First-principles data

| formula | space group | theory | enthalpy of formation [eV/atom] | experimental value |
|---|---|---|---|---|
| Ti2GeSeS4 | P21/m | DFT-HSE06 | -1.14 | - |
| B2 HfNi | Pm-3m | DFT-r2SCAN | -0.40 | HfNi (Cmcm): formation enthalpy -96.7 kJ/mol, or -0.501 eV per atom (by direct synthesis calorimetry) |
| K2Pt2In | No. 15 | r2SCAN+rVV10 | -0.29 | - |
| Ti7N8 | No. 215 | DFT-r2SCAN | -1.81 | - |